formula	symmetry	functional	remark	result	measured
Li2Mn3SbO8	C2/m, #12	r2SCAN+U	-	maximum local moment m_max 3.38 Bohr magnetons; saturation magnetisation μ_0M_s 0.30 T; energy of the lowest non-ferromagnetic order relative to the ferromagnetic state -31 meV per magnetic atom	-
TlNi2S2	I4/mmm, #139	r2SCAN+rVV10	-	maximum local moment m_max 0.47 Bohr magnetons; saturation magnetisation μ_0M_s 0.00 T; magnitude of the spin polarization at the Fermi level 0.0 %; energy of the lowest non-ferromagnetic order relative to the ferromagnetic state -5 meV per magnetic atom	-
KOsO3	Pm-3m	PBE	-	maximum local moment m_max 0.12 Bohr magnetons; saturation magnetisation μ_0M_s 0.05 T; magnitude of the spin polarization at the Fermi level 12 %; energy of the lowest non-ferromagnetic order relative to the ferromagnetic state 2 meV per magnetic atom	-
ZrCo2Be2	C2/m	r2SCAN	-	maximum local moment m_max 1.28 Bohr magnetons; saturation magnetisation μ_0M_s 0.00 T; magnitude of the spin polarization at the Fermi level 0.0 %; energy of the lowest non-ferromagnetic order relative to the ferromagnetic state -76 meV per magnetic atom	-
RbNiPdF5	Amm2, #38	r2SCAN+U	-	maximum local moment m_max 1.73 Bohr magnetons; saturation magnetisation μ_0M_s 0.00 T; energy of the lowest non-ferromagnetic order relative to the ferromagnetic state -146 meV per magnetic atom	-
Sr2MnOF5	C2/m	r2SCAN+U	-	maximum local moment m_max 3.30 Bohr magnetons; saturation magnetisation μ_0M_s 0.00 T; energy of the lowest non-ferromagnetic order relative to the ferromagnetic state -62 meV per magnetic atom	-
Ag3NiSeF3	P63, #173	r2SCAN	-	maximum local moment m_max 1.70 Bohr magnetons; saturation magnetisation μ_0M_s 0.18 T; energy of the lowest non-ferromagnetic order relative to the ferromagnetic state 0.0 meV per magnetic atom	-
Ruddlesden-Popper SrGd2Al2O7	-	r2SCAN	-	maximum local moment m_max 6.85 Bohr magnetons; saturation magnetisation μ_0M_s 0.00 T; energy of the lowest non-ferromagnetic order relative to the ferromagnetic state -2 meV per magnetic atom	-
Sr2FeInO5	Ima2, #46	r2SCAN+U	-	maximum local moment m_max 3.70 Bohr magnetons; saturation magnetisation μ_0M_s 0.00 T; energy of the lowest non-ferromagnetic order relative to the ferromagnetic state -115 meV per magnetic atom	-
Li2CoF6	P42/mnm	r2SCAN+U	-	maximum local moment m_max 0.89 Bohr magnetons; saturation magnetisation μ_0M_s 0.00 T; energy of the lowest non-ferromagnetic order relative to the ferromagnetic state -1 meV per magnetic atom	-
EuMnO2	P4/mmm, #123	r2SCAN	-	maximum local moment m_max 6.59 Bohr magnetons; saturation magnetisation μ_0M_s 0.68 T; magnitude of the spin polarization at the Fermi level 80 %; energy of the lowest non-ferromagnetic order relative to the ferromagnetic state -69 meV per magnetic atom	-
MnPtGe2O6	Cmmm	r2SCAN	-	maximum local moment m_max 4.30 Bohr magnetons; saturation magnetisation μ_0M_s 0.00 T; magnitude of the spin polarization at the Fermi level 0.0 %; energy of the lowest non-ferromagnetic order relative to the ferromagnetic state -53 meV per magnetic atom	-
BiFe(BO3)2	R-3	r2SCAN+U	-	maximum local moment m_max 4.07 Bohr magnetons; saturation magnetisation μ_0M_s 0.00 T; energy of the lowest non-ferromagnetic order relative to the ferromagnetic state -9 meV per magnetic atom	-
MnS	P4/nmm, #129	PBE	-	maximum local moment m_max 3.37 Bohr magnetons; saturation magnetisation μ_0M_s 0.00 T; energy of the lowest non-ferromagnetic order relative to the ferromagnetic state -308.1 meV per magnetic atom	MnS (α, Fm-3m): ordered moment = 5 μB (for Mn, 4.2 K)
CoBe4C	Cmcm	r2SCAN	the magnetic order is undecided	maximum local moment m_max 1.04 Bohr magnetons; saturation magnetisation μ_0M_s 0.23 T; magnitude of the spin polarization at the Fermi level 6 %; energy of the lowest non-ferromagnetic order relative to the ferromagnetic state 0.0 meV per magnetic atom	-
Mn3Fe8AlS16	P2/m, #10	r2SCAN	-	maximum local moment m_max 3.99 Bohr magnetons; saturation magnetisation μ_0M_s 0.32 T; magnitude of the spin polarization at the Fermi level 28 %; energy of the lowest non-ferromagnetic order relative to the ferromagnetic state -346 meV per magnetic atom	-
Sr4MnO5	Cmcm, #63	r2SCAN	-	maximum local moment m_max 2.99 Bohr magnetons; saturation magnetisation μ_0M_s 0.00 T; magnitude of the spin polarization at the Fermi level 0.0 %; energy of the lowest non-ferromagnetic order relative to the ferromagnetic state -36 meV per magnetic atom	-
GdNbO4	C2/c, #15	r2SCAN+rVV10	-	maximum local moment m_max 6.88 Bohr magnetons; saturation magnetisation μ_0M_s 0.00 T; energy of the lowest non-ferromagnetic order relative to the ferromagnetic state -1 meV per magnetic atom	-
Cs7Cr2F11	I4/mmm, #139	r2SCAN+U	-	maximum local moment m_max 3.13 Bohr magnetons; saturation magnetisation μ_0M_s 0.00 T; energy of the lowest non-ferromagnetic order relative to the ferromagnetic state -5.4 meV per magnetic atom	-
Ruddlesden-Popper Sr4Fe3O10	-	r2SCAN	the magnetic order is undecided	maximum local moment m_max 3.29 Bohr magnetons; saturation magnetisation μ_0M_s 0.67 T; magnitude of the spin polarization at the Fermi level 42 %; energy of the lowest non-ferromagnetic order relative to the ferromagnetic state 1 meV per magnetic atom	-
Gd2Pt12B5	P1, #1	r2SCAN	the magnetic order is undecided	maximum local moment m_max 7.00 Bohr magnetons; saturation magnetisation μ_0M_s 0.00 T; magnitude of the spin polarization at the Fermi level 0.0 %; energy of the lowest non-ferromagnetic order relative to the ferromagnetic state -3 meV per magnetic atom	-
VWO4	C2/m, #12	r2SCAN+U	-	maximum local moment m_max 1.48 Bohr magnetons; saturation magnetisation μ_0M_s 0.00 T; energy of the lowest non-ferromagnetic order relative to the ferromagnetic state -42 meV per magnetic atom	-
Na3NiO3	Pc, #7	r2SCAN	-	maximum local moment m_max 1.73 Bohr magnetons; saturation magnetisation μ_0M_s 0.00 T; energy of the lowest non-ferromagnetic order relative to the ferromagnetic state -185 meV per magnetic atom	-
NaUOsO6	P21	r2SCAN	-	maximum local moment m_max 1.15 Bohr magnetons; saturation magnetisation μ_0M_s 0.00 T; energy of the lowest non-ferromagnetic order relative to the ferromagnetic state -90.2 meV per magnetic atom	-
FeW2N5	C2221	r2SCAN	-	maximum local moment m_max 3.33 Bohr magnetons; saturation magnetisation μ_0M_s 0.00 T; energy of the lowest non-ferromagnetic order relative to the ferromagnetic state -441 meV per magnetic atom	-
GdZnPO	R-3m, #166	HSE06	-	maximum local moment m_max 6.87 Bohr magnetons; saturation magnetisation μ_0M_s 0.00 T; energy of the lowest non-ferromagnetic order relative to the ferromagnetic state -3 meV per magnetic atom	-
TiCrAs	P-62m, #189	r2SCAN	-	maximum local moment m_max 2.55 Bohr magnetons; saturation magnetisation μ_0M_s 0.55 T; magnitude of the spin polarization at the Fermi level 51 %; energy of the lowest non-ferromagnetic order relative to the ferromagnetic state 45 meV per magnetic atom	-
W2Cl7	C2, #5	r2SCAN+U+rVV10	-	maximum local moment m_max 1.77 Bohr magnetons; saturation magnetisation μ_0M_s 0.24 T; energy of the lowest non-ferromagnetic order relative to the ferromagnetic state 1 meV per magnetic atom	-
Cs2KMnF6	I4/mmm, #139	r2SCAN+U	the magnetic order is undecided	maximum local moment m_max 3.31 Bohr magnetons; saturation magnetisation μ_0M_s 0.25 T; energy of the lowest non-ferromagnetic order relative to the ferromagnetic state 0.0 meV per magnetic atom	-
CdVO3	Pnma, #62	PBE	-	maximum local moment m_max 0.68 Bohr magnetons; saturation magnetisation μ_0M_s 0.17 T; energy of the lowest non-ferromagnetic order relative to the ferromagnetic state 1 meV per magnetic atom	net moment = 0.2 μB/atom (roughly, at 2 K, by SQUID magnetometry, on a polycrystal)
LiTlCoS2	Cccm, #66	r2SCAN	-	maximum local moment m_max 2.16 Bohr magnetons; saturation magnetisation μ_0M_s 0.00 T; energy of the lowest non-ferromagnetic order relative to the ferromagnetic state -154 meV per magnetic atom	-
ZrCoSn	P-62m	r2SCAN	-	maximum local moment m_max 1.32 Bohr magnetons; saturation magnetisation μ_0M_s 0.00 T; magnitude of the spin polarization at the Fermi level 0.0 %; energy of the lowest non-ferromagnetic order relative to the ferromagnetic state -90 meV per magnetic atom	-